orthorhombic Pb2HgSSe2 [Cmc21, no. 36]
functional: SCAN0
computed VBM–CBM gap: 2.1 eV

MgCuSn2Sb4 [I-4]
functional: r2SCAN meta-GGA
computed VBM–CBM gap: 0.0 eV

tetragonal La2Rh4NiAs3 [P-4m2, no. 115]
functional: HSE06 hybrid DFT
computed VBM–CBM gap: 0.0 eV

monoclinic B3AlN3Sb [Pm, no. 6]
functional: optPBE-vdW
computed VBM–CBM gap: 0.0 eV

triclinic C8H5ClN4 [P-1, no. 2], under biaxial strain of +1% in the (001) plane, other dimensions fixed
functional: DD-r²SCANH
remark: doubtful: a control may not isolate what it is meant to, or may not be quite as described
computed VBM–CBM gap: 5.3 eV

monoclinic Mo2Ru7Co3 [Pm, no. 6], +2.25% shear, axes [100] and [010]
functional: HSE06 hybrid DFT
computed VBM–CBM gap: 0.0 eV

trigonal Cd2Hg4S3Se3 [P3m1, no. 156], (0001)-plane biaxial strain: +1.2%
functional: HSE06 hybrid DFT
computed VBM–CBM gap: 0.4 eV

hexagonal Ta2N [P-31m, no. 162]
functional: r2SCAN meta-GGA
computed VBM–CBM gap: 0.0 eV
experiment: Ta2N (phase not stated): band gap = 0 eV (metallic, no gap)

rhombohedral HgIn4Sb4Se [R3m, no. 160], uniaxial strain ∥ [11-20]: -0.8%
functional: DFT (PBEsol)
computed VBM–CBM gap: 0.0 eV

Nb2Cr3Mo [R-3m]
functional: OFR2
computed VBM–CBM gap: 0.0 eV

tetragonal CeCu2Si2 [I4/mmm, no. 139], P = 12 GPa
functional: r2SCAN meta-GGA
computed VBM–CBM gap: 0.0 eV
experiment: CeCu2Si2 (I4/mmm) at ambient pressure: band gap = 0 eV (a metal, no gap)

VMoB3 [Cmcm]
functional: HSE12s
computed VBM–CBM gap: 0.0 eV

Sr2RuZrO6 [P4/mmm]
functional: HSE06 hybrid DFT
computed VBM–CBM gap: 0.0 eV

tetragonal Y2SeO6 [I-42m, no. 121], (110)-plane biaxial strain: -2%
functional: HSE06 hybrid DFT
computed VBM–CBM gap: 5.5 eV

PdS2Br6 [P-1], at 8 GPa
functional: TASK
computed VBM–CBM gap: 0.8 eV

orthorhombic Hf4TiMo [Amm2, no. 38], P = 4 GPa
functional: DFT (PBEsol)
computed VBM–CBM gap: 0.0 eV